{"compound": "orthorhombic tantala(110)", "space_group": "Cmmm", "system": "d_slab = 11.1 Å", "method": "GGA-PBEsol", "IP [eV]": 6.5}
{"compound": "orthorhombic In2Mg2Ba4Si3Ge", "space_group": "Fmm2", "method": "PET-MAD-S 1.6 (machine-learned potential)", "volume per atom [Å³ per atom]": 31}
{"compound": "orthorhombic titanium vanadium silicide (TiVSi4)", "space_group": "Amm2", "system": "(010)-oriented surface, d_slab = 3.5 Å", "method": "PET-OMat-S (machine-learned potential)", "E_surf [J/m²]": 2.0}
{"compound": "α-cristobalite germania", "space_group": "P4_12_12", "system": "F substituting for O (F_O), 1 out of 16", "method": "r²SCAN", "remark": "doubtful: it includes the strain energy of another functional's geometry", "substitution energy E_sub [eV]": 1.0}
{"compound": "perovskite KMgH3", "system": "potassium-site rubidium, 1 in 8", "method": "r²SCAN", "remark": "doubtful", "substitution energy E_sub [eV]": 0.2}
{"compound": "orthorhombic hafnium zirconium oxide (HfZr3O8)", "space_group": "Amm2", "system": "neutral O vacancy (V_O) (site 5 of 6), 24-site supercell, all Δμ = 0 relative to the elemental phases", "method": "GGA-PBEsol", "ΔEf [eV]": 6.2}
{"compound": "tetragonal sodium thioarsenate(001)", "space_group": "P-42_1c", "system": "d_slab = 14.4 Å", "method": "HSE06@PBE", "IP [eV]": 6.7}
{"compound": "orthorhombic SnGeSeTe", "space_group": "Pmc2_1", "system": "nanosheet, 3L", "method": "HSE06@PBE", "remark": "doubtful", "electron affinity [eV]": 3.4}
{"compound": "hexagonal copper zinc germanide (Cu6ZnGe)", "space_group": "P-6m2", "system": "neutral Cu vacancy (V_Cu) (site 1 of 2), 24-site supercell, all Δμ = 0 relative to the elemental phases", "method": "PET-OMat-S (machine-learned potential)", "ΔEf [eV]": 0.6}
{"compound": "Bi3SbTe6", "space_group": "Pm", "system": "sheet, 2 layers", "method": "HSE06@PBE", "remark": "doubtful", "electron affinity [eV]": 4.2}
{"compound": "tetragonal copper silver bromide (CuAgBr2)", "space_group": "P-4m2", "system": "neutral Br vacancy (V_Br), 32-atom simulation cell", "method": "r²SCAN", "average nearest-neighbor outward relaxation at the defect site [Å]": -1.005, "largest displacement of a host atom [Å]": 1.293}
{"compound": "Cs6InAs3", "space_group": "P21/m", "system": "(010) surface, 6.5 Å film", "method": "GGA-PBE", "average distance from each atom to its closest neighbor [Å]": 3.140, "height difference between the highest and lowest nuclei in the film [Å]": 4.826, "shortest interatomic contact [Å]": 2.602}
{"compound": "NiPd3", "space_group": "Pm-3m", "method": "PET-OMat-S (machine-learned potential)", "formation energy per atom [eV/atom]": 0.0}
{"compound": "trigonal WMo3S5Se3", "space_group": "P3m1", "method": "GFN1-xTB (tight binding)", "remark": "doubtful: it relaxed to a cell whose proportions differ from the given one's by over 8%", "calculated maximum gap around the Fermi energy [eV]": 0.659, "calculated energy gap between occupied and unoccupied states [eV]": 0.659}
{"compound": "chalcopyrite cadmium tin arsenide(110)", "system": "d_slab = 8.6 Å", "method": "GGA-PBE", "electron affinity [eV]": 4.3, "experiment": "CdSnAs2 (I-42d): electron affinity 4.9 eV"}
{"compound": "1T-titanium diselenide", "system": "nanosheet, 5L", "method": "r2SCAN+D3(BJ)-ATM", "calculated electronic band gap [eV]": 0.0, "experiment": "TiSe2 (single layer, (1x1) normal phase, P-3m1): band gap 0.1 eV (monolayer, film, 300 K, ARPES)"}
{"compound": "bulk Janus 3R-MoSSe", "system": "nanosheet, number of layers: 1", "method": "rVV10", "remark": "doubtful: it includes the strain energy of another functional's geometry", "formation energy per atom [eV/atom]": -0.7}
{"compound": "orthorhombic IrCuAl2 intermetallic", "space_group": "Cmme", "system": "(110)-oriented surface, d_slab = 10.8 Å", "method": "PET-OMat-S (machine-learned potential)", "E_surf [J/m²]": 1.5}
{"compound": "MgZnO2", "space_group": "P3m1", "system": "(11-20) surface, 9.9 Å film", "method": "GGA-PBE", "IP [eV]": 5.8}
{"compound": "MnFe", "space_group": "P4/mmm", "system": "(110) surface, 5.1 Å film", "method": "MACE-MPA-0 (machine-learned potential)", "E_surf [J/m²]": 2.7}
{"compound": "MgCdHg3S5", "space_group": "Imm2", "system": "(100) surface, 6.2 Å film", "method": "GGA-PBE", "IP [eV]": 5.4}
{"compound": "monoclinic Fe3Co2Ni3 intermetallic", "space_group": "Pm", "method": "LAK", "magnetization M [μB/atom]": 1.8}
{"compound": "Te", "space_group": "Pm-3m", "system": "(001) surface, 19.2 Å film", "method": "GGA-PBE", "E_surf [J/m²]": 0.1}
{"compound": "LiAl", "space_group": "I41/amd", "system": "neutral Al vacancy, under -0.75% of biaxial strain in the (001) plane, 32-atom cell", "method": "WC", "remark": "doubtful: the k-mesh, or the interpolation on it, may be too coarse", "density of states within about 0.4 eV of the Fermi energy [states/eV per atom]": 0.189}
{"compound": "triclinic copper nickel zinc sulfide (CuNiZn2S8)", "space_group": "P-1", "method": "revTPSS", "density of states within about 0.4 eV of the Fermi energy [states/eV per atom]": 0.392}
{"compound": "monoclinic GaB6As", "space_group": "C2", "system": "neutral B vacancy (V_B) (site 12 of 12), 32-atom simulation cell", "method": "r2SCAN+rVV10", "density of states within about 0.4 eV of the Fermi energy [states/eV per atom]": 0.094}
{"compound": "monoclinic TiGeSi", "space_group": "C2/c", "method": "GGA-PBEsol", "cell length a [Å]": 4.879, "cell length b [Å]": 8.362, "c [Å]": 4.952, "ρ_calc [g/cm³]": 5.606, "average distance from each atom to its closest neighbor [Å]": 2.565, "lattice angle β of the conventional cell [degrees]": 119.4}
{"compound": "α-Pb3V2O8", "space_group": "C2", "system": "Bi substituting for Pb (8-fold site), 1 in 6", "method": "GGA-PBEsol", "substitution energy E_sub [eV]": 1.5}
{"compound": "potarite (HgPd)", "space_group": "P4/mmm", "system": "neutral Hg vacancy (V_Hg), Pd-rich environment, 32 atoms per supercell", "method": "GGA-PBE", "ΔEf [eV]": 0.5}
{"compound": "AuInTe2", "space_group": "R3m", "system": "Pt substituting for Au, 1 in 7", "method": "GGA-PBEsol", "density of states within about 0.4 eV of the Fermi energy [states/eV per atom]": 0.219}
{"compound": "monoclinic potassium silver gold phosphide (K4AgAuP2)", "space_group": "C2/m", "method": "PET-MAD-S 1.6+D3(BJ) (machine-learned potential)", "shear sound speed (polycrystalline) [km s⁻¹]": 1.824, "θD^el [K]": 202.2}
{"compound": "2H-NbLiS2(10-10)", "system": "d_slab = 11.5 Å", "method": "GGA-PBE", "electron affinity [eV]": 4.5}